Crystal; Symmetry; System; observed; Method; Remark; Highest phonon wavenumber at q = 0 (without LO–TO splitting) [1/cm]
SnGeC14; P-4m2; +1% biaxial strain in the (001) plane, other dimensions held; -; GGA-PBE; without LO-TO splitting; 1167
InGaAsSb; Pmm2; -; -; PBEsol+D3(BJ); without LO-TO splitting; 230
Zn₂SeTe; P3m1; -; -; Stillinger-Weber (force field); without LO-TO splitting; 314
Ag₃Cu₃Sn₂; Pmm2; -; -; PET-OMat-S (machine-learned potential); without LO-TO splitting; 176
Pb₂CGe; P4̄m2; -; -; MACE-MPA-0 (machine-learned potential); without LO-TO splitting; 362
WSSe; R3m; (0001) in-plane biaxial strain of +1.5%, no out-of-plane cell relaxation; WSSe (Janus 2H-type monolayer, P3m1): highest zone-centre phonon = 420 cm⁻¹ (monolayer, 298 K, Raman); SevenNet-l3i5+D3(BJ) (machine-learned potential); without LO-TO splitting; 397
Au2PtSnO4; P-3m1; -; -; MACE-MPA-0 (machine-learned potential); without LO-TO splitting; 493
Au₂Pb; Fd3̄m; under biaxial strain of -2% in the (001) plane; -; GGA-PBEsol; without LO-TO splitting; 192
Ba₂ScTaO₆; P4/mmm; -; -; LDA; without LO-TO splitting; 763
Li2GeO3; Cmc21; +1% biaxial strain in the (010) plane; -; PET-OMat-S+D3(BJ) (machine-learned potential); without LO-TO splitting; 770
Cu₂PF; P4̄m2; -; -; revPBE; without LO-TO splitting; 378
Ag₂Pb₃; P3̄m1; -; -; PET-OMat-S (machine-learned potential); without LO-TO splitting; 89
Mg₂CdPb; F4̄3m; -; -; PET-OMat-S (machine-learned potential); without LO-TO splitting; 171
HgZnS₂; R3m; under biaxial strain of +1% in the (0001) plane; -; Stillinger-Weber (force field); without LO-TO splitting; 446
Al₆P₄SbAs; Cm; -; -; GGA-PBEsol; without LO-TO splitting; 435
CsAgO; Cmcm; -; -; PBE+U+D3; without LO-TO splitting; 488
Hg4ZnSe5; I-4m2; -; -; Stillinger-Weber (force field); without LO-TO splitting; 301
InS; P6₃/mmc; -; InS (Pnnm): highest zone-centre phonon = 317.6 cm⁻¹ (single crystal, 300 K, Raman scattering); r²SCAN+D3(BJ)-ATM; without LO-TO splitting; 295
half-Heusler YPtSb; -; -; -; SevenNet-0 (machine-learned potential); without LO-TO splitting; 154
SrFe₂PbO₆; P4/mmm; -; -; MACE-MPA-0 (machine-learned potential); without LO-TO splitting; 453
In2GeSiO7; Cm; +0.75% biaxial strain in the (100) plane; -; GGA-PBE; without LO-TO splitting; 1034
GaN; -; +2.4% uniaxial strain parallel to [11̄00]; unstrained GaN (P63mc): highest zone-centre phonon = 692 cm⁻¹ (300 K, inelastic x-ray scattering); r²SCAN; without LO-TO splitting; 688
InGaSb₂; P3m1; +1.5% shear, axes [112̄0] and [11̄00]; -; GGA-PBEsol; without LO-TO splitting; 203
Ir₂Co₃Al₅; P6̄m2; -; -; PET-OMat-S (machine-learned potential); without LO-TO splitting; 309
Pt₅RuGe₂Si; Pm; -; -; MACE-MPA-0 (machine-learned potential); without LO-TO splitting; 353
NaYAsBr; R3m; at 6 GPa; -; PET-OMAD-S (machine-learned potential); without LO-TO splitting; 231
ScAlP₂; P3m1; -; -; PET-OMAD-S (machine-learned potential); without LO-TO splitting; 386
TaB; Fm3̄m; using the TaC cell parameters; -; SevenNet-l3i5 (machine-learned potential); without LO-TO splitting; 623
CsH₂PO₄; P2₁/m; -4.5% strain along the [001] axis, no transverse cell relaxation; unstrained CsH2PO4 (P21): highest zone-centre phonon = 2680 cm⁻¹ (80 K, Raman); GGA-PBEsol; without LO-TO splitting; 2462
InTe; Fm3̄m; -; -; r²SCAN; without LO-TO splitting; 82
Li₃In₂Bi₂; C2/m; -; -; PET-MAD-S 1.6 (machine-learned potential); without LO-TO splitting; 368
B₂NP; P3m1; under biaxial strain of +2% in the (112̄0) plane; -; PET-MAD-S 1.6 (machine-learned potential); without LO-TO splitting; 959